CsLi2Sb in Fm-3m by GGA-PBEsol (remark: without LO-TO splitting) => highest Γ-point phonon frequency 208 1/cm
CaSrTi2O6 in Pmm2, -1.5% biaxial strain in the (001) plane, other dimensions held by r2SCANh => calculated energy gap 3.35 eV
MgCdSn2O6 in R3 by GGA-PBEsol (remark: doubtful: it includes the strain energy of another functional's geometry) => E_form -1.83 eV/atom
WP in P-6m2, at 10 GPa by GGA-PBE => lattice parameter a 3.193 angstrom, unit-cell parameter c 3.191 angstrom, volumetric mass density 12.67 g/cm^3, mean nearest-neighbour (NN) spacing 2.438 angstrom; vs experiment: WP (Pnma) at ambient pressure: density 12.365 g/cm³ (X-ray)
MgSnS2 in P4mm by rev-vdW-DF2 => atomic volume 24.4 A^3/atom
Pt2GeSi in P21/m, +0.5% biaxial strain in the (010) plane by PET-OMat-S (machine-learned potential) => atomic volume 16.2 A^3/atom
BaFCl in P4/nmm, on the lattice of PbFCl by HSE06@PBE => calculated Eg^dir 6.516 eV
TaW2Mo in F-43m by PBE+SOC => calculated energy gap 0.00 eV
Fe2ZrSi2 in I4/mmm by SevenNet-l3i5 (machine-learned potential) => E_form -0.69 eV/atom
Fe3CoPdNi7 in Pmm2 by GGA-PBEsol => atomic volume 11.0 A^3/atom
scheelite-type NaO4I in I41/a by GGA-PBE => static εr 9.3; vs experiment: static permittivity 6.3 (scheelite structure, polycrystal, 298 K)
Ga2Pb in P-3m1 by PBEsol+D3(BJ) => E_form 0.08 eV/atom
SnPbO3 in Amm2, on the lattice of SnGeO3 by B3LYP => calculated Eg^dir 4.863 eV; vs experiment: unstrained SnPbO3 (Fd-3m): band gap 2.8 eV (powder, UV-vis diffuse reflectance)
Zn3Al5 in P2/m, on the lattice of Cd3Al5 by r²SCAN (remark: doubtful) => near-Fermi-level density of states (DOS, window half-width ≈ 0.2 eV) 0.372 states/eV per atom
CdBi4Te7 in P-3m1 by LDA (remark: doubtful: it includes the strain energy of another functional's geometry) => E_form -0.20 eV/atom
In3GaSe2S2 in P3m1 by PBE+D3(BJ) => atomic volume 26.3 A^3/atom
SrZrN2 in R-3m, -2.4% biaxial strain in the (0001) plane, other dimensions held by PET-MAD-S 1.6 (machine-learned potential) (remark: without LO-TO splitting) => highest Γ-point phonon frequency 635 1/cm
ScAl3C3 in P63/mmc, +1% uniaxial strain along [0001], other dimensions held by CHGNet 0.3.0 (machine-learned potential) (remark: without LO-TO splitting) => highest Γ-point phonon frequency 649 1/cm
Pb2ZrTiO6 in P4/mmm by GGA-PBE => volumetric mass density 7.903 g/cm^3, mean nearest-neighbour (NN) spacing 2.163 angstrom, lattice parameter a 4.101 angstrom, unit-cell parameter c 8.114 angstrom, average nearest-neighbor distance at the 12-coordinate Pb site 2.890 angstrom
RuCo in Pm-3m by PW91 => near-Fermi-level density of states (DOS, window half-width ≈ 0.2 eV) 1.628 states/eV per atom, mean Fermi velocity ⟨vF⟩ 3.295 10⁵ m/s, spin polarization P close to the Fermi level -50.29 %, largest on-site spin moment 1.330 Bohr magnetons
Co3RuSi8 in Pmmm by GFN1-xTB (tight binding) => B0 161 GPa
Sr2GaSbO6 in Fm-3m, +2% biaxial strain in the (110) plane by rSCAN => calculated Eg^dir 1.363 eV
SrAg4As2 in R-3m by SCAN (remark: doubtful: it includes the strain energy of another functional's geometry) => E_form -0.37 eV/atom
In2Al3NAs4 in Cm by MACE-MPA-0 (machine-learned potential) => B0 74 GPa